Ge1 Mg2 N4 Pb1 in Pmn2_1, orthorhombic by GGA-PBEsol → Hill-averaged shear modulus G_H 64.75 GPa, E_Hill 166.5 GPa, Poisson's ratio (Voigt–Reuss–Hill average) 0.286, isotropic aggregate V_P 6.000 km s⁻¹, transverse sound velocity v_t of the polycrystalline aggregate 3.286 km s⁻¹
Cl1 F1 Lu2 O6 S2 in Pm, monoclinic by GGA-PBEsol → Hill-averaged shear modulus G_H 20.22 GPa, E_Hill 52.96 GPa, highest zone-center phonon frequency of the computed cell 1028 1/cm, Poisson's ratio (Voigt–Reuss–Hill average) 0.309, isotropic aggregate V_P 4.059 km s⁻¹, transverse sound velocity v_t of the polycrystalline aggregate 2.132 km s⁻¹
Pb4CdSe5 in R-3m by GGA-PBEsol → Hill-averaged shear modulus G_H 24.41 GPa, E_Hill 64.08 GPa, C11 85.93 GPa, C12 40.68 GPa, C13 44.92 GPa
Mg2GeO4 (magnesium orthogermanate) in Imma, orthorhombic by GGA-PBEsol → Hill-averaged shear modulus G_H 75.95 GPa, E_Hill 195.7 GPa, Poisson's ratio (Voigt–Reuss–Hill average) 0.288, isotropic aggregate V_P 7.777 km s⁻¹, transverse sound velocity v_t of the polycrystalline aggregate 4.243 km s⁻¹; vs measured: Mg2GeO4 (Pnma): longitudinal speed of sound 7.4 km/s (polycrystal, 98.3% dense, 293 K, ultrasonic), transverse speed of sound 4.22 km/s (polycrystal, 98.3% dense, 293 K, ultrasonic); Mg2GeO4 (spinel, Fd-3m): shear modulus 110 GPa (single crystal, 298 K)
Sc2SbTe in P-6m2 by PET-MAD-S 1.6 (machine-learned potential) → Hill-averaged shear modulus G_H 40.79 GPa, E_Hill 101.7 GPa, C11 102.0 GPa, C12 36.55 GPa, C13 51.85 GPa, C33 123.4 GPa
In5 Ir1 Zr1 in P4/mmm, tetragonal by PET-MAD-S 1.6 (machine-learned potential) → Hill-averaged shear modulus G_H 31.33 GPa, E_Hill 83.03 GPa, C11 128.8 GPa, C12 47.46 GPa, C13 60.75 GPa, C33 116.0 GPa
NiSnO3 (nickel stannate) in R3c, rhombohedral by rigid-ion Morse (force field) (remark: not the ground state) → Hill-averaged shear modulus G_H 100.3 GPa, E_Hill 255.3 GPa, C11 317.8 GPa, C12 118.6 GPa, C13 125.2 GPa, C33 309.9 GPa
AlYGaSn in Pmmm by MACE-MPA-0 (machine-learned potential) → Hill-averaged shear modulus G_H 30.23 GPa, E_Hill 78.31 GPa, Poisson's ratio (Voigt–Reuss–Hill average) 0.295, isotropic aggregate V_P 4.240 km s⁻¹, transverse sound velocity v_t of the polycrystalline aggregate 2.286 km s⁻¹, Debye temperature from elastic wave velocities 271.8 K
Al3 In1 P3 Sb1 in Pmm2, orthorhombic by GGA-PBEsol → Hill-averaged shear modulus G_H 36.70 GPa, E_Hill 94.08 GPa, Poisson's ratio (Voigt–Reuss–Hill average) 0.282, theoretical Vickers hardness (H_v, empirical model) 5.542 GPa, isotropic aggregate V_P 5.783 km s⁻¹
TiWC in Pmn21 by PET-OMAD-S (machine-learned potential) → Hill-averaged shear modulus G_H 117.5 GPa, E_Hill 303.0 GPa, Poisson's ratio (Voigt–Reuss–Hill average) 0.290, isotropic aggregate V_P 6.015 km s⁻¹, transverse sound velocity v_t of the polycrystalline aggregate 3.273 km s⁻¹, Debye temperature from elastic wave velocities 470.9 K
Ba1 Eu3 Zn2 in P4mm, tetragonal by PET-OMat-S (machine-learned potential) → Hill-averaged shear modulus G_H 14.73 GPa, E_Hill 35.11 GPa, C11 40.25 GPa, C12 10.21 GPa, C13 9.99 GPa, C33 31.18 GPa
Cu2 Sn2 Y1 Zr1 in P-6m2, hexagonal by PET-MAD-S 1.6 (machine-learned potential) → Hill-averaged shear modulus G_H 43.21 GPa, E_Hill 111.0 GPa, C11 172.0 GPa, C12 66.16 GPa, C13 70.92 GPa, C33 80.37 GPa
Ge1 O8 Sn1 Sr4 in C2/m, monoclinic by rigid-ion Morse (force field) → Hill-averaged shear modulus G_H 59.74 GPa, E_Hill 154.0 GPa, Poisson's ratio (Voigt–Reuss–Hill average) 0.289, isotropic aggregate V_P 5.957 km s⁻¹, transverse sound velocity v_t of the polycrystalline aggregate 3.246 km s⁻¹, Debye temperature from elastic wave velocities 447.1 K
Ag1 As1 In2 S2 in I-4m2, tetragonal by GGA-PBEsol → Hill-averaged shear modulus G_H 18.66 GPa, E_Hill 50.71 GPa, C11 95.71 GPa, C12 35.00 GPa, C13 51.30 GPa, C33 72.47 GPa
Cr1 Mn2 Ni1 in Fm-3m, cubic by PET-OMat-S (machine-learned potential) → Hill-averaged shear modulus G_H 47.14 GPa, E_Hill 126.7 GPa, C11 156.0 GPa, C12 124.4 GPa, C44 94.02 GPa, Poisson's ratio (Voigt–Reuss–Hill average) 0.344
Ge3 Si1 Ti4 Zr4 in I4mm, tetragonal by PET-OMAD-S (machine-learned potential) → Hill-averaged shear modulus G_H 53.21 GPa, E_Hill 138.9 GPa, highest zone-center phonon frequency of the computed cell 333.7 1/cm, enthalpy of mixing ΔH_mix from the P4/nmm end members ZrTiSi and ZrTiGe -0.043 meV per atom, Poisson's ratio (Voigt–Reuss–Hill average) 0.305, isotropic aggregate V_P 5.478 km s⁻¹